Computed values

formula  symmetry  case  method  mean atomic volume [Å^3/atom]  experiment
La$_2$Te$_2$S  R-3m, No. 166  (0001) biaxial strain, ε = +3%  r2SCAN+D4  37.0  -
CdPb$_4$S$_3$Se$_2$  I4/mmm, No. 139  +2.4% uniaxial strain parallel to [001]  HSE06  27.5  -
ScYCS  P6$_3$mc, No. 186  -  PBEsol  16.7  -
C$_6$H$_{12}$Se$_2$  P-1, No. 2  at 1.5 GPa  r2SCAN+D3(BJ)  9.2  -
WCo4Al3  I4/mmm  -  PBEsol  11.9  -
Ti$_4$N$_3$O  Cmmm, No. 65  -  PBEsol  9.4  -
rock-salt PbS  -  (110) biaxial strain, ε = -0.5%  AM05  26.2  unstrained PbS (Fm-3m): volume 26.15 Å³/atom (diffraction)
AgZnGaS3  Cm  +2% biaxial strain in the (001) plane  HSE06  21.5  -